In experiments on Cs2CdCl4 (Ruddlesden-Popper n=1, I4/mmm), the optical gap is 4.91 eV (nanostructure, 11 nm, diffuse reflectance UV-vis). We ran HSE06@PBE on K2NiF4-type Cs2CdCl4 and found that its calculated bandgap is 4.37 eV. In experiments on NaCl (NaCl structure, Fm-3m) at ambient pressure, the band gap is 8.5 eV (approximate value). When NaCl (P = 2 GPa) is calculated with PBEsol, the calculated bandgap is 5.28 eV. We ran PBEsol+SOC on tetragonal TiVC2 (P4/mmm, No. 123) and found that its calculated bandgap is 0.00 eV. When tetragonal TiSnS4 (I-4, No. 82) is calculated with PBE, the calculated bandgap is 0.95 eV. When cubic HfTi3C4 (Pm-3m, No. 221) is calculated with PBE, the calculated bandgap is 0.00 eV. We ran HSE06@PBE on trigonal GaBPSb (P3m1, No. 156) (-3% uniaxial deformation along [0001]) and found that its calculated bandgap is 1.12 eV. When rhombohedral MgCN2 (R-3m, No. 166) is calculated with PBEsol, the calculated bandgap is 3.64 eV. When cubic NaPF6 (Fm-3m, No. 225) (ε_biax = +1.5% in the (001) plane) is calculated with r2SCAN, the calculated bandgap is 8.30 eV. Measurements on unstrained CdIn2Se4 (β, I-4) find a band gap of 1.3 eV (indirect, absorption edge). When tetragonal CdIn2Se4 (I-4, No. 82) (in the unit cell of CdGa2Se4) is calculated with PBE0, the calculated bandgap is 2.39 eV. As measured, GeTe (R3m) at ambient pressure has an optical gap of 0.8 eV (crystalline, approximate absorption edge, probably Burstein-shifted above the true gap). When rhombohedral GeTe (P = 3 GPa) is calculated with PBEsol, the calculated bandgap is 0.19 eV. We ran PBEsol on tetragonal WTiC2 (P-4m2, No. 115) and found that its calculated bandgap is 0.00 eV. When cubic TiNi2Pt (Fm-3m, No. 225) is calculated with r2SCAN, the calculated bandgap is 0.00 eV. When unstrained BeS (F-43m) is measured, the band gap is 5.5 eV. When cubic BeS (F-43m, No. 216) (in the unit cell of BeSe) is calculated with LDA, the calculated bandgap is 4.23 eV. In the lab, unstrained SiC (cubic 3C zincblende, F-43m) shows a band gap of 2.4 eV. We ran HSE06@PBE on zinc-blende SiC (+4.5% biaxial strain parallel to (110), zero out-of-plane strain) and found that its calculated bandgap is 2.04 eV. When tetragonal LuNi2Ge2 (I4/mmm, No. 139) is calculated with SCAN, the calculated bandgap is 0.00 eV. When trigonal Ni2Al3 (P-3m1, No. 164) (in the unit cell of Pt2Al3) is calculated with r2SCAN, the calculated bandgap is 0.00 eV. In experiments on unstrained AlN (wurtzite, P63mc), the band gap is 6.2 eV (300 K, direct). When AlN (ε_biax = -1.2% in the (0001) plane) is calculated with HSE06, the calculated bandgap is 5.75 eV. We ran PBEsol+D3 on Au2S (Pn-3m) (+2% biaxial strain in the (001) plane, other dimensions held) and found that its calculated bandgap is 2.03 eV. In experiments on Mg0.5Zn0.5O (alloy), the band gap is 4.5 eV (film, metastable solid solution). When MgZnO2 (R3m) (+1.5% biaxial strain in the (0001) plane) is calculated with PBE, the calculated bandgap is 1.69 eV. We ran HSE06 on cubic KNa3O2 (Pn-3m, No. 224) and found that its calculated bandgap is 2.97 eV. In experiments on HInO2 (Pmn21), the optical gap is 3.7 eV (at an unstated temperature, by diffuse reflectance, on a powder). We ran HSE06 on orthorhombic HInO2 (Pmn2_1, No. 31) and found that its calculated bandgap is 3.72 eV. When trigonal AgPt (P-3m1, No. 164) is calculated with PBEsol, the calculated bandgap is 0.00 eV. When AlP (F-43m) at ambient pressure is measured, the band gap is 2.5 eV (300 K). When cubic AlP (P = 3 GPa) is calculated with HSE06, the calculated bandgap is 2.25 eV. Experimentally, unstrained LiF (NaCl structure, Fm-3m) has a band gap of 13.6 eV. When LiF (Fm-3m) (+1% uniaxial strain along [001]) is calculated with PBE, the calculated bandgap is 8.71 eV.